Calculated properties

Formula & Symmetry & experiment & Method & Volume [Å³ per atom] \\
\hline
rock-salt VN & - & volume 8.82 Å³/atom (293 K, diffraction) & LAK & 9 \\
ScAu$_2$ & I4/mmm & - & r2SCAN+D4 & 18 \\
CsCl-type LaAg & Pm-3m & volume 26.58 Å³/atom (diffraction) & revPBE & 29 \\
Cs2HgSe2 & Pbam & volume 39.83 Å³/atom (100 K, diffraction) & vdW-DF-cx & 40 \\
α-Li$_3$N & - & volume 11.36 Å³/atom (diffraction) & optB86b-vdW & 11 \\
CaTa$_2$O$_6$ & Pnma & volume 12.41 Å³/atom (diffraction) & RPBE & 13 \\
β-BeI$_2$ & - & volume 33.01 Å³/atom (diffraction) & LAK & 35 \\
scheelite ZrGeO$_4$ & - & volume 10.41 Å³/atom (diffraction) & revPBE+D3 & 11 \\
TiAu2 & I4/mmm & volume 16.74 Å³/atom (diffraction) & optB88-vdW & 17 \\
type-II clathrate Na$_3$Si$_{17}$ & - & - & OFR2 & 20 \\
C15 YbAl$_2$ & - & - & PBE0 & 21 \\
LaRu$_4$P$_{12}$ & Im$\bar{3}$ & - & HSE06+D3 & 15 \\